At the optB88-vdW level, tetragonal Ni<sub>3</sub>Sn in I4/mmm shows a volume of 13.2 Å³ per atom. As measured, Ni3Sn (Fm-3m) has a volume of 13.37 Å³/atom (diffraction).
According to r2SCAN, rhombohedral AuBaGeSr in R3m has a formation energy of -0.64 eV per atom.
At the HSE06 level, monoclinic Cu<sub>2</sub>Na<sub>2</sub>Te<sub>4</sub>Ti in C2/m shows a density of states within about 0.2 eV of the Fermi level of 0.103 states/eV per atom.
At the PBEsol level, monoclinic OsP<sub>4</sub>Ru in P2/m (on the lattice of OsRuAs4) (remark: doubtful) shows a mean electronic relative permittivity of 21.17 and a long-wavelength refractive index (mean over directions) of 4.601.
At the PBEsol level, cubic perovskite FeO<sub>3</sub>Sr (+4.5% uniaxial strain along [001]) (remark: without LO-TO splitting) shows a highest zone-center phonon of 555 cm⁻¹. Experimentally, unstrained FeO3Sr (cubic perovskite, Pm-3m) has a highest zone-centre phonon of 559 cm⁻¹ (300 K, far-infrared ellipsometry).
At the LDA (VWN) level, cubic CuIrRhSi in F-43m shows a calculated band gap of 0.00 eV.
At the r2SCAN+D3(BJ) level, rhombohedral Ca<sub>2</sub>CdO<sub>6</sub>Te in R3 shows a mean electronic relative permittivity of 3.770, a long-wavelength refractive index (mean over directions) of 1.942 and a birefringence (extraordinary less ordinary index) of -0.023.
According to HSE06, ZrV2C in Cmcm has a volume of 12.7 Å³ per atom.
According to DD-RSH-CAM, monoclinic HfS<sub>6</sub>TiZr in Cm (-1.2% uniaxial strain along [010]) has a calculated band gap of 1.39 eV.
At the r2SCAN level, monoclinic Mg<sub>3</sub>Se<sub>3</sub>TeZn in Pm shows a volume of 27.0 Å³ per atom.
According to PBEsol+DMFT, tetragonal CaCrMnP<sub>2</sub> in I-4m2 (+1.5% biaxial strain in the (100) plane) has a largest lasting moment of a d shell in the paramagnet of 1.595 μB and a largest instantaneous moment of a d shell of 2.393 μB.
According to r2SCAN, monoclinic AlBrCuGaS<sub>3</sub> in Cm (remark: doubtful) has a hole mass (harmonic mean over directions) of 1.124 m_e.
According to LDA, monoclinic BiBr<sub>2</sub>SbTe<sub>2</sub> in Pm (remark: doubtful: it includes the strain energy of another functional's geometry) has an energy of mixing from SbTeBr and BiTeBr in the P21/m structure of 1.865 meV/atom.
At the revTPSS level, tetragonal Al<sub>7</sub>Ba<sub>2</sub>Zn in P-4m2 shows a formation energy of -0.21 eV per atom.
At the PBEsol level, In5NAs4 in R3m shows a lowest optical phonon at the zone centre (negative if imaginary) of 29.33 cm⁻¹.
At the BEEF-vdW level, MgO (+3.6% biaxial strain in the (110) plane) shows an energy relative to the unstrained cell of 25.73 meV/atom and a mean in-plane stress, positive in tension of 11.50 GPa.
At the LDA level, tetragonal CaCu<sub>2</sub>S<sub>4</sub>Si in I-42m (+1.6% uniaxial strain along [100], other dimensions held) (remark: without LO-TO splitting) shows a highest zone-center phonon of 514 cm⁻¹.
At the PET-MAD-S 1.6 (machine-learned potential) level, hexagonal LuN<sub>2</sub>Nb in P6<sub>3</sub>/mmc shows a bulk modulus of 214 GPa.
According to GLLB-SC, monoclinic CdHg<sub>2</sub>S<sub>2</sub>Se in C2 has a calculated smallest direct gap of 1.954 eV.
According to HISS+SOC, Ba4P2S in Cmce has a volume of 38.4 Å³ per atom.
At the r2SCAN level, cubic C<sub>4</sub>Hf<sub>3</sub>Zr in Pm-3m shows a lattice constant a of 4.658 Å, a density of 11.09 g/cm³ and a mean distance to the nearest neighbour of 2.329 Å.
According to PBEsol, hexagonal STe in P6<sub>3</sub>/mmc has a density of states within about 0.2 eV of the Fermi level of 0.602 states/eV per atom and an energy relative to the P1 structure of 220.0 meV/atom.
According to HSE06, orthorhombic BaO<sub>2</sub> in Cmcm (-2.4% uniaxial strain along [010]) has a calculated band gap of 4.26 eV.
At the rev-vdW-DF2 level, LaHTeSe in Pm shows a volume of 27.4 Å³ per atom.
At the MS2 level, trigonal Br<sub>6</sub>CsGeSb in P312 shows a calculated band gap of 2.93 eV.
At the GFN1-xTB (tight binding) level, rhombohedral Al<sub>4</sub>As<sub>4</sub>BiIn in R3m shows a volume of 25.1 Å³ per atom.
According to HISS+SOC, AlLaSn in P4/nmm has a calculated band gap of 0.00 eV.
According to HSE06+D3, monoclinic SSi<sub>2</sub>Te<sub>3</sub> in Cm has a highest zone-centre vibration of the computed cell of 538.2 cm⁻¹.
According to r2SCAN+D3(BJ), triclinic Br<sub>3</sub>I in P-1 (at 3 GPa) has a volume of 29.8 Å³ per atom.
According to r2SCAN, InGa2AlSb4 in P3m1 has a formation energy of -0.21 eV per atom.
At the r2SCAN level, cubic Br<sub>6</sub>Cs<sub>2</sub>Hf (started as Fm-3m) shows a static dielectric constant of 6.4.
According to HSE06, TiSiP2 in Pm has a formation energy of -0.65 eV per atom.